{"compound": "AuAlO2", "space_group": "R-3m", "method": "G0W0 with spin-orbit coupling", "computed energy band gap [eV]": 1.72}
{"compound": "CsCuCdS2", "space_group": "I-4m2", "method": "hybrid DFT (HSE06)", "computed energy band gap [eV]": 2.40}
{"compound": "KNa2BN2", "space_group": "I4/mmm", "method": "DD-RSH-CAM", "computed energy band gap [eV]": 4.58}
{"compound": "Ti2O3(CNO)2", "space_group": "Cm", "method": "hybrid DFT (HSE06)", "computed energy band gap [eV]": 3.37}
{"compound": "PbI2", "space_group": "Pnma", "method": "r²SCAN+rVV10", "computed energy band gap [eV]": 2.63, "experiment": "PbI2 (P-3m1): band gap = 2.34 eV (298 K)"}
{"compound": "KPaF6", "space_group": "Fm-3m", "method": "DFT (PBEsol)", "computed energy band gap [eV]": 4.77}
{"compound": "Zn2NBr", "space_group": "Pna21", "method": "hybrid DFT (HSE06)", "computed energy band gap [eV]": 3.38, "experiment": "band gap = 3.28 eV"}
{"compound": "K2VF7", "space_group": "Imm2", "method": "r²SCAN+rVV10", "computed energy band gap [eV]": 1.96}